Calculated properties

Crystal, Symmetry, measured, Theory, V/N [A^3/atom]
ThRhGa, P-62m, -, r2SCAN, 20.3
Rh2FeSb, I4/mmm, -, PBE, 15.1
Be2MnPd, #225, -, r2SCAN, 11.0
GaNi3O8Zn2, #160, -, r2SCAN, 9.9
LaTaO4, P21/m, LaTaO4 (Cmc21): volume 13.61 Å³/atom (diffraction), HSE06, 14.1
C2CaLiN, #8, -, r²SCAN+rVV10, 12.3
CaIBr, I4/m, -, PBE, 43.1
Cs5LiMgPb2, #119, -, r2SCAN, 62.2
F11NaVZr2, #12, -, r2SCAN, 14.4
Ni4CoO5, I4/m, -, r²SCAN+U, 9.2
Cr2ScSi6, #21, -, r2SCAN, 13.2
B2BeO4, #144, -, HSE06, 7.1
NaNiF4, Cmc21, -, r²SCAN+U, 11.9
ScTaPd2Sn2, I-42d, -, r2SCAN, 20.5
F5NiOV, #1, -, r²SCAN+U+rVV10, 11.4
K3NbO6, #44, -, r²SCAN+rVV10, 18.5